## CuTaAl6 (P4/mmm)
HISS results
theoretical band gap: 0.0 eV

## SrIn2H2 (P-3m1)
HSEsol results
theoretical band gap: 0.0 eV

## Ti6InPb (Pm-3)
r2SCAN+rVV10 results
theoretical band gap: 0.0 eV

## CaZrPbO5 (P-1), uniaxial strain ε = +1.2% along [100]
DD-RSH-CAM+SOC results
theoretical band gap: 4.1 eV

## MoSiGe (P3212), at 3 GPa
optB88-vdW results
remark: doubtful: the gap is so narrow that the bands may be crossed or inverted
theoretical band gap: 0.0 eV

## Hf2NbV5S12 (P1), under biaxial strain of +2.4% in the (001) plane
LDA results
theoretical band gap: 0.4 eV

## Al2PAs (R-3m), +1.6% biaxial strain in the (0001) plane
HSE06 results
theoretical band gap: 0.0 eV

## AgInBr2I2 (P1)
MS0 results
theoretical band gap: 2.5 eV

## B8 BeSe
PBEsol results
theoretical band gap: 0.4 eV
expt.: BeSe (adamantine, F-43m): band gap = 4.3 eV (300 K)

## ordered Mg0.5Cd0.5Te (R3m), -3% strain along [0001], no Poisson relaxation
PBEsol results
theoretical band gap: 1.3 eV

## BaCu (Cmcm), in the BaZn lattice
r2SCAN+SOC results
theoretical band gap: 0.0 eV

## Sc2ZrN3 (Immm), uniaxial strain ε = -1.5% along [010]
MN15-L results
theoretical band gap: 0.0 eV

## TaAu (P4/nmm), uniaxial strain ε = -1.2% along [100]
PBEsol results
theoretical band gap: 0.0 eV

## In4BAs3Sb2 (Cm)
HSEsol+SOC results
theoretical band gap: 0.3 eV

## hexagonal ZnTe (P63mc), +2.4% biaxial strain in (0001), no Poisson relaxation
GW (G0W0 from r2SCAN) results
theoretical band gap: 2.3 eV
expt.: ZnTe (P63mc): band gap = 2.3 eV (nanostructure, micro-photoluminescence of single nanowires at room temperature)

## RbAuS (Cmcm), in the CsAuS lattice
DD-RSH-CAM results
theoretical band gap: 3.8 eV

## La2Zr2O7 (C2/m)
PBEsol results
theoretical band gap: 4.1 eV

## α-Zr (P63/mmc), under +4.5% shear between [11-20] and [0001]
sX-LDA results
theoretical band gap: 0.0 eV
expt.: unstrained Zr (P63/mmc): band gap = 0 eV (a metal, no gap)

## IrSi (P4/nmm)
MS2 results
theoretical band gap: 0.0 eV

## ScAlCO (P63mc)
DD-RSH-CAM results
theoretical band gap: 2.4 eV

## ScLaSi2 (Amm2)
HSE12 results
theoretical band gap: 0.0 eV

## La4Cu3Ge (Pmm2)
MS-B86bl results
theoretical band gap: 0.0 eV

## ZnIn4Sb4S (R3m)
HSE12s results
theoretical band gap: 0.3 eV

## Al3GaO6 (Pc)
LDA results
theoretical band gap: 4.4 eV
expt.: Al3GaO6 (alloy, R-3c): band gap = 7.88 eV (film, XPS energy-loss onset)

## ZrRu2Ge (P4/mmm)
HSE06 results
theoretical band gap: 0.0 eV

## BeZn4Se3Te2 (Imm2)
r2SCAN results
theoretical band gap: 1.7 eV

## GaAl2BP4 (Pmm2), at 3 GPa
MS0 results
theoretical band gap: 1.5 eV

## K2Ca2BiAs (P4mm), under biaxial strain of +0.75% in the (001) plane
DD-r2SCANH results
theoretical band gap: 2.2 eV

## CsScS2 (P63/mmc), at 1.5 GPa
DD-r2SCANH results
theoretical band gap: 3.2 eV

## Pt5Ga (P-62m)
r2SCAN+D3(BJ) results
theoretical band gap: 0.0 eV

## ScHAt2 (P63/mmc)
DSH results
theoretical band gap: 3.1 eV

## AgGa2S3I (Cm)
WC results
theoretical band gap: 0.9 eV